DFT results

* Cs4SnPb3F12 (Im-3m): SevenNet-0 (machine-learned potential) cell volume per atom 23.2 Å3/atom
* SnSi$_5$ (Pm, monoclinic): MACE-MPA-0 (machine-learned potential) cell volume per atom 22.7 Å3/atom
* Cu2STe (P4mm): PBE+D3(BJ) cell volume per atom 18.3 Å3/atom
* FeNi$_3$ (I4/mmm, tetragonal): MEAM (force field) cell volume per atom 11.2 Å3/atom; vs measured: FeNi3 (Pm-3m): volume 11.14 Å³/atom (diffraction)
* rhombohedral MoS$_2$: PET-OMat-S+D3(BJ) (machine-learned potential) cell volume per atom 17.5 Å3/atom; vs measured: volume 17.68 Å³/atom (diffraction)
* AlIn$_2$P$_2$Sb (P$\bar{3}$m1, trigonal): PET-MAD-S 1.6 (machine-learned potential) cell volume per atom 21.4 Å3/atom
* Sn3Ge6Se2S4Te3 (Cm): PET-OMAD-S (machine-learned potential) cell volume per atom 23.7 Å3/atom
* TiZrSrBaO$_6$ (F$\bar{4}$3m, cubic): DFT-PBE cell volume per atom 13.7 Å3/atom
* Sn$_2$SiGe$_3$ (P3m1, trigonal): PET-OMat-S (machine-learned potential) cell volume per atom 27.2 Å3/atom
* Ge$_2$N$_2$O (Cmc2$_1$, orthorhombic): DFT (r2SCAN) cell volume per atom 13.8 Å3/atom; vs measured: volume 13.68 Å³/atom (diffraction)
* NiS (Fm$\bar{3}$m, cubic): PET-OMat-S (machine-learned potential) cell volume per atom 13.2 Å3/atom; vs measured: NiS (R3m): volume 14.02 Å³/atom (diffraction)
* AsP (R3m, rhombohedral): SevenNet-l3i5 (machine-learned potential) cell volume per atom 19.5 Å3/atom
* Sc3InAlN5 (I4mm): DFT-PBEsol cell volume per atom 11.0 Å3/atom
* SnGeBi$_4$Te$_8$ (C2/m, monoclinic): rev-vdW-DF2 cell volume per atom 33.3 Å3/atom
* Zn$_4$HgCd$_3$Se$_8$ (R3m, rhombohedral): MACE-MPA-0 (machine-learned potential) cell volume per atom 26.9 Å3/atom
* Zn$_4$S$_3$O (P$\bar{4}$3m, cubic): DFT (LDA) cell volume per atom 16.7 Å3/atom